DFT results

α-stannous sulfide (Pnma), +2.4% biaxial strain in the (100) plane, other dimensions held / DFT (LDA) (remark: without LO-TO splitting) / highest optical phonon frequency at Γ 279 cm⁻¹
Ru7Co (Im-3m), on the lattice of Fe7Co / DFT-PBEsol / density of states N(E) averaged over approximately E_F ± 0.2 eV 1.403 states/eV per atom / spin polarization near the Fermi level -1.79 % / maximum spin magnetic moment on a single atom 0.804 μ_B
GeSiCSn (Pmn21) / MACE-MPA-0 (machine-learned potential) / volume per atom 18.8 A^3/atom
CoSb6Te2 (P-62m) / AM05 / total density of states (TDOS) at E_F 0.630 states/eV per atom
Y4PSe3 (Pm-3m) / DFT-PBE / bulk elastic modulus 82 GPa
CdZnTe2 (Cm) / DFT-r2SCAN / volume per atom 31.8 A^3/atom
copper (Fd-3m) / rev-vdW-DF2 (remark: doubtful: it includes the strain energy of another functional's geometry) / ΔE vs. HCP 160.9 meV per atom
Sn4SSeTe2 (C2/m) / MACE-MPA-0 (machine-learned potential) / volume per atom 29.5 A^3/atom
ZnSnSeTe (R3m) / PET-OMat-S (machine-learned potential) (remark: without LO-TO splitting) / highest optical phonon frequency at Γ 219 cm⁻¹
MgSnSe2 (P4mm) / rev-vdW-DF2 (remark: without LO-TO splitting) / highest optical phonon frequency at Γ 282 cm⁻¹
CuCoNi (I4mm) / DFT-PBEsol (remark: doubtful) / unit-cell parameter c 10.58 Å
CdZnCl4, ultrathin sheet, +2% biaxial strain in its plane / PET-OMat-S (machine-learned potential) (remark: without LO-TO splitting) / highest optical phonon frequency at Γ 228 cm⁻¹
HfZrNi2Si4 (Pm), -1.5% biaxial strain in the (001) plane / PET-OMat-S (machine-learned potential) / energy relative to the unstrained structure 3.547 meV per atom / avg. in-plane stress (+ = tension) -2.581 GPa
MgZn3O4 (Cm), +5.4% shear strain between [010] and [100] / HSE06@PBE / calculated minimum vertical band gap 3.041 eV [measured: Mg0.25Zn0.75O (alloy, wurtzite, P63mc): band gap = 3.8 eV (film, 300 K, optical absorption)]
lithium iron arsenide (P4/nmm), on the lattice of LiFeP / DFT-PBEsol / magnetization M 0.08 μ_B/atom
β-Y2Si2O7 (C2/m), +2.25% shear strain between [010] and [100] / DFT-PBEsol / electron effective mass m* 0.50 mₑ
Ge2SSe (Amm2) / HSE06@PBE / calculated minimum vertical band gap 1.319 eV [measured: Ge2SSe (alloy, Pnma): smallest direct gap = 1.38 eV (polarised absorption and photoreflectance)]
Nb7Co6 (R-3m), +1% uniaxial strain along [0001] / DFT-PBE / calculated band gap 0.00 eV
PtNi3Sn2Si2 (Pm) / DFT-PBEsol (remark: doubtful: it includes the strain energy of another functional's geometry) / ΔH_f -0.45 eV per atom
SiSn (Fm-3m) / TPSS / average Fermi velocity 12.95 10⁵ m/s
IrAl3 (P-6m2) / DFT-PBE / ΔH_f -0.28 eV per atom
PbAl2TiO6 (I-42m) / DFT-PBEsol / calculated minimum vertical band gap 1.368 eV
SnSi3O8 (R3m) / DFT-PBEsol (remark: doubtful) / unit-cell parameter c 27.46 Å / mean distance between the tin site and the 4 closest atoms 1.881 Å
Th3Tl5 (Cmcm), +0.5% biaxial strain in the (001) plane / DFT-r2SCAN / volume per atom 28.7 A^3/atom
L12 Pd3Fe (Pm-3m) / PW91 / magnetization M 1.06 μ_B/atom [measured: saturation moment per atom = 1.06 μB (Cu3Au type, 300 K)]
w-boron monoarsenide / PW91 / volume per atom 13.9 A^3/atom [measured: BAs (F-43m): volume = 13.63 Å³/atom (diffraction)]
CuPdAgIn (F-43m) / DFT-PBEsol (remark: without LO-TO splitting) / highest optical phonon frequency at Γ 176 cm⁻¹
CdHgTe2 (Cm) / DFT-PBEsol / bulk elastic modulus 42 GPa
La4PdCuO8 (C2/m) / DFT-PBEsol (remark: doubtful: it includes the strain energy of another functional's geometry) / ΔH_f -2.56 eV per atom
Ca2PbHfO6 (I4/m) / DFT-PBEsol / electron effective mass m* 0.41 mₑ
ZrSSe, ultrathin sheet / DFT (LDA) / mean NN distance 2.562 Å / separation of the outermost nuclei along the surface normal 3.183 Å / unit cell dimension a 3.650 Å / lattice parameter b 18.95 Å / mean distance between the zirconium site and the 6 closest atoms 2.589 Å
zinc telluride (F-43m), +2.4% biaxial strain in the (001) plane / PET-OMat-S (machine-learned potential) / energy relative to the unstrained structure 4.985 meV per atom / avg. in-plane stress (+ = tension) 1.198 GPa